| compound | symmetry | case | theory | remark | result | measured |
|---|---|---|---|---|---|---|
| GeSiTi₂(0 1 0) | P2₁/m | 9.1 Å film | r2SCAN | - | density of states within about 0.2 eV of the Fermi energy 0.458 states/eV per atom | - |
| HfN₆Ti₃Zr₂(1 0 0) | C2/m | 4.7 Å film | r2SCAN | - | average nearest-neighbour interatomic distance 2.095 angstrom; height difference between the highest and lowest nuclei in the film 3.142 angstrom; closest atom–atom distance 1.983 angstrom | - |
| CrMoSi₂(0 0 1) | P2₁ | 4.7 Å film | r2SCAN | - | average nearest-neighbour interatomic distance 2.334 angstrom; height difference between the highest and lowest nuclei in the film 3.042 angstrom; closest atom–atom distance 2.242 angstrom | - |
| CuGaSb₂Te₅ | P3m1 | Bi_Te (site 5 of 5), 1 in 20 | PBE+D3(BJ) | - | a-axis length 4.132 angstrom; c-axis length 16.30 angstrom; average distance from the dopant site to its 3 nearest neighbors 3.016 angstrom; change in average atomic volume 0.106 % | - |
| Al₂CoNi | P4/mmm | - | PBEsol | - | density of states within about 0.2 eV of the Fermi energy 0.587 states/eV per atom | - |
| AsGa₃InPSb₂ | Cm | - | AM05 | - | V/N 26.3 Å³ per atom | - |
| tetragonal tin monoxide | - | 2D sheet, 1 layer | LDA | - | ionization energy 5.45 eV | SnO (P4/nmm): ionisation energy 4.65 eV (film, p-type, measured in air, photoelectron spectroscopy in air) |
| NbSe₄W | Cm | 2D sheet, 1 layer | PBE+D3(BJ) | - | vacuum work function 5.32 eV | - |
| In3GaC6N12 | R3 | - | PBEsol | - | low-frequency dielectric constant 10.3 | - |
| Cd₃S₂Se₂Zn | Pmm2 | - | PBE0 | - | computed Eg 2.55 eV | - |
| BiPb(0 1 0) | P2₁/m | 9.0 Å film | PET-OMAD-S (machine-learned potential) | doubtful | surface energy per unit area 0.35 J m⁻² | - |
| Cr₂N₅Ti₃ | C2/m | - | PET-OMat-S (machine-learned potential) | - | E_f -1.25 eV/atom | - |
| Au₄Pd(0 0 1) | C2/m | 12.0 Å film | PBEsol | - | surface energy per unit area 1.27 J m⁻² | - |
| Al₃Ba₃Ge₂Si(101̄0) | R32 | 8.7 Å film | PBEsol | - | vacuum work function 2.84 eV | - |
| AlBP₂ | - | 2D sheet | HSE06 | - | E_vac − E_CBM 3.38 eV | - |
| CuGaSTe | Pm | 2D sheet, 1 layer | PBE+D3(BJ) | - | density of states within about 0.2 eV of the Fermi energy 0.426 states/eV per atom | - |
| Ga₂PSb(112̄0) | R3m | 8.1 Å film | LDA | - | ionization energy 5.04 eV | - |
| AsIn₂P(112̄0) | R3m | 4.3 Å film | PBE | - | E_vac − E_CBM 3.57 eV | - |
| Nb6AsP5 | C2 | - | PBEsol | - | computed gap between the highest occupied and lowest unoccupied levels 0.037 eV | - |
| Fe₂PdPt(1 0 0) | I4/mmm | 5.7 Å film | PBEsol | - | surface energy per unit area 2.33 J m⁻² | - |
| Pt2Mo-type VNi2 | Immm | (001) surface, 3.8 Å film | r2SCAN+rVV10 | - | density of states within about 0.2 eV of the Fermi energy 1.849 states/eV per atom | - |
| Pb3S2Se | P-3m1 | - | LDA | doubtful | lowest ω_opt(Γ) (< 0 if imaginary) 15.17 cm-1 | - |
| anhydrite (calcium sulfate) | Cmcm | In_Ca, 1 in 8 | r2SCAN | - | total spin magnetic moment of the cell 1 Bohr magnetons | - |
| Al₂NP | R3m | Si_P, 1 in 7 | r2SCAN | doubtful: it includes the strain energy of another functional's geometry | energy of substitution 2.92 eV | - |
| As₃GaIn₄P₂(1 0 0) | Imm2 | 6.4 Å film | r2SCAN | - | computed minimum vertical band gap 1.083 eV | - |
| Br₃Cd₂ClHg₂P₄Zn₄ | Fmm2 | - | PBEsol | - | V/N 25.4 Å³ per atom | - |
| CaMg2Sb2 | P-3m1 | (0001) surface, 22.7 Å film | LDA | - | computed Eg 1.02 eV | - |
| GaGe₂SbTe₅ | P3m1 | Br_Te (next to 6 Ge), 5% Br | LDA | doubtful: the average over energy may be far from the value at the Fermi level itself, and can even change the other way | density of states within about 0.4 eV of the Fermi energy 0.326 states/eV per atom | - |
| S₅SeSn₂Ta | - | Va_Sn (q = 0) in a sheet, 36-atom cell | PBEsol | - | density of states within about 0.4 eV of the Fermi energy 0.147 states/eV per atom | - |
| Au | Fm-3m | neutral H interstitial, 27-atom cell, from the pure elements | PBEsol | doubtful | energy of formation 0.63 eV | - |
| alpha-germanium selenide | Pnma | 2D sheet, 2 layers | HSE06@PBE | - | ionization energy 4.81 eV | GeSe (orthorhombic (GeS-type, Pnma)): ionisation energy 5.47 eV (photoemission) |
| MoSe₄W | Pmma | - | PBE+D3(BJ) | - | E_f -0.62 eV/atom | - |